Calculated properties

Compound  Symmetry  Case  Method  Remark  Result  experiment
monoclinic Sn₃Ge₃N₈  Pm  -3% biaxial strain in the (001) plane  PBE0@PBE  -  computed smallest direct gap 2.757 eV  -
orthorhombic Cu₂SiP₂Cl₂  Fmm2  -  PET-OMAD-S (machine-learned potential)  doubtful: it includes the strain energy of another functional's geometry  formation energy -0.23 eV per atom  -
tetragonal Mg₄Ir₁₀CoNiB₄  P4/m  -2.4% biaxial strain in the (001) plane  r²SCAN  -  computed band gap 0.00 eV  -
TaTeSe  -  sheet  DFT-LDA  doubtful  work function 5.19 eV  -
trigonal ZrHfSe₄  P3̄m1  -  GGA-PBE  doubtful: it includes the strain energy of another functional's geometry  formation energy -1.39 eV per atom  -
rhombohedral BaGeCO  R3m  -  GGA-PBEsol  -  formation energy 0.30 eV per atom  -
tetragonal Pb₃Cd₃S₂Se₄  P4mm  +1.6% biaxial strain in the (110) plane  GGA-PBE  -  volume 26.9 Å³ per atom  -
monoclinic Ti₃MoSi₂C₆  C2  +2% biaxial strain in the (001) plane, other dimensions held  r²SCAN  -  mean distance to the nearest neighbour 1.969 Å; shortest distance from Mo to its first shell of neighbours 2.009 Å; longest distance from Mo to its first shell of neighbours 2.024 Å  -
Hf6CoNi3Si6  Cm  -  PET-OMat-S (machine-learned potential)  -  volume 15.2 Å³ per atom  -
hexagonal SiSn  P6₃/mmc  -  GGA-PBE  -  bulk modulus 60 GPa  -
rhombohedral MgNiFe₄O₈  R3m  -  PBE+U  -  net magnetic moment 0.86 μB per atom  MgNiFe4O8 (alloy, Fd-3m): saturation moment per atom = 0.2132 μB (nanostructure, 5 K, SQUID saturation magnetization)
rhombohedral Ti₆NbN₇  R3̄m  at 3 GPa  GGA-PBE  -  change in volume -1.041 %  -
orthorhombic Ca₃Zn₄P₄  Immm  -  PET-OMAD-S (machine-learned potential)  without LO-TO splitting  highest zone-center phonon frequency 320 cm⁻¹  -
tetragonal Ba₂TiZrO₆  P4/mmm  +2% uniaxial strain along [100], other dimensions held  PBEsol+U  doubtful  hole mass (harmonic mean over directions) 1.323 m_e  -
monoclinic CrFeI₄  Cm  -  DFT-LDA  -  density of states within about 0.2 eV of the Fermi level 1.191 states/eV per atom; spin polarisation near the Fermi level -18.97 %; largest spin moment on one atom 3.561 μB  -
CoPtCu  I4mm  -  LAK  -  computed band gap 0.00 eV  -